[vdW-DF-cx] θ-copper dialuminide (I4/mcm, no. 140): bulk modulus = 105 GPa [expt.: bulk modulus = 113.4 GPa (4.2 K, ultrasonic pulse-echo)]
[BEEF-vdW] aluminum: bulk modulus = 83 GPa [expt.: bulk modulus = 70 GPa]